Calculated properties

Crystal & Space group & Case & Theory & Remark & Result & experimental value \\
\hline
Hf₂Te₆V & C2/m & nanosheet, 2-layer-thick film & r2SCAN+D3(BJ) & - & DOS spin polarization near E_F 53.21 %; maximum local spin moment 1.925 μB & - \\
LaSiZn & I4̄m2 & (100) facet, thickness t = 8.5 Å & DFT-PBEsol & - & work function φ 3.41 eV & - \\
Ga5AlP2As4 & P3m1 & neutral P interstitial, 36-atom cell, from the pure elements & r2SCAN+D3(BJ)-ATM & - & formation energy 3.02 eV & - \\
Cd₃STe₂ & Imm2 & V(Te)⁰, 30 atoms per supercell, pure elements as reference & PET-OMat-S+D3(BJ) (machine-learned potential) & - & formation energy 2.26 eV & - \\
CrS₄Se₂V₂ & P3m1 & Br(Se) (site 2 of 2), 1/8 substitution & BEEF-vdW & doubtful: the moment doesn't fit the electron count, so bands are partly filled on this k-mesh & calculated ε(lowest unoccupied) − ε(highest occupied) 0.000 eV & - \\
Ag₄AlZn₅ & P4/mmm & - & DFT-r2SCAN & - & unit-cell parameter a 2.795 angstrom; cell length c 19.93 angstrom; volumetric mass density 8.377 g/cm3; average distance from each atom to its closest neighbor 2.794 angstrom; minimum interatomic distance 2.793 angstrom & - \\
Zn7Ga3 & P-1 & neutral Ga-on-Zn antisite (site 3 of 4), 30-atom cell, Zn-rich & mBEEF & doubtful: it includes the strain energy of another functional's geometry & formation energy -0.09 eV & - \\
O₄SnSr₂ & P4₂/ncm & - & DSH & - & calculated widest gap in the density of states around E_F 6.131 eV; calculated ε(lowest unoccupied) − ε(highest occupied) 6.131 eV & O4SnSr2 (Cmce): optical gap = 4.6 eV (roughly, at an unstated temperature, by optical absorption) \\
BLaS₃ & P2₁/m & (100) facet, thickness t = 10.0 Å & LAK & - & calculated minimum vertical band gap 2.254 eV & bulk BLaS3 (Pna21): band gap = 3.18 eV \\
InN₃ScY & Pmmn & - & DFT (LDA) & - & calculated E_g 1.06 eV & - \\
Ba₄In₆Sr & P6̄m2 & Al(In) (10-fold site), 1/18 substitution & OFR2 & doubtful: it includes the strain energy of another functional's geometry & substitution energy 0.47 eV & - \\
BaTiAs2O8 & C2/m & - & N12 & - & calculated widest gap in the density of states around E_F 2.548 eV; calculated ε(lowest unoccupied) − ε(highest occupied) 2.548 eV & - \\